{"compound": "CaAl4O7", "space_group": "C2/c", "method": "optB88-vdW", "lattice constant a [Å]": 12.870, "lattice constant b [Å]": 8.920, "lattice constant c [Å]": 5.475, "cell angle β [degrees]": 105.86, "measured": "a = 12.894, b = 8.89, c = 5.449 Å (powder, X-ray diffraction, on the paper's own axes)"}
{"compound": "antifluorite magnesium stannide", "method": "OFR2", "lattice constant a [Å]": 6.699, "measured": "a = 6.779 Å (cubic)"}
{"compound": "CaCl2-type calcium bromide", "space_group": "Pnnm, #58", "method": "r2SCAN0", "lattice constant a [Å]": 6.587, "lattice constant b [Å]": 6.931, "lattice constant c [Å]": 4.338, "measured": "a = 6.584, b = 6.871, c = 4.342 Å (diffraction, on the paper's own axes)"}
{"compound": "stannite-type CZTSe", "method": "PBE0", "lattice constant a [Å]": 5.703, "lattice constant c [Å]": 11.504, "measured": "a = 5.681, c = 11.34 Å (stannite, 300 K)"}
{"compound": "ilmenite-type sodium bismuthate", "method": "BEEF-vdW", "lattice constant a [Å]": 5.695, "lattice constant c [Å]": 16.269, "measured": "a = 5.56, c = 16.02 Å (diffraction)"}
{"compound": "sodium sulfite (Na₂SO₃)", "space_group": "P-3, #147", "method": "PBE0", "lattice constant a [Å]": 5.470, "lattice constant c [Å]": 6.141, "measured": "a = 5.451, c = 6.152 Å (hexagonal)"}
{"compound": "Mn₄Nb₂O₉", "space_group": "P-3c1, #165", "method": "PBEsol", "lattice constant a [Å]": 5.210, "lattice constant c [Å]": 14.248, "measured": "a = 5.326, c = 14.307 Å (synchrotron powder X-ray diffraction)"}
{"compound": "L21 Ru₂MnGe", "method": "BEEF-vdW", "lattice constant a [Å]": 6.023, "measured": "a = 5.985 Å (powder)"}
{"compound": "neodymium aluminate perovskite", "space_group": "R-3c, #167", "method": "r2SCAN0", "lattice constant a [Å]": 5.303, "lattice constant c [Å]": 12.843, "measured": "a = 5.339, c = 12.999 Å (trigonal)"}
{"compound": "α-P4S3", "space_group": "Pnma", "method": "MS2", "lattice constant a [Å]": 10.730, "lattice constant b [Å]": 9.828, "lattice constant c [Å]": 15.010, "measured": "a = 10.456, b = 9.548, c = 13.625 Å (diffraction, on the paper's own axes)"}
{"compound": "zircon-type terbium phosphate", "method": "r2SCAN+D4", "lattice constant a [Å]": 6.904, "lattice constant c [Å]": 6.035, "measured": "a = 6.941, c = 6.07 Å (zircon)"}
{"compound": "thallium vanadium sulfide (Tl₃VS₄)", "space_group": "I-43m, #217", "method": "r2SCAN0", "lattice constant a [Å]": 7.594, "measured": "a = 7.497 Å (cubic)"}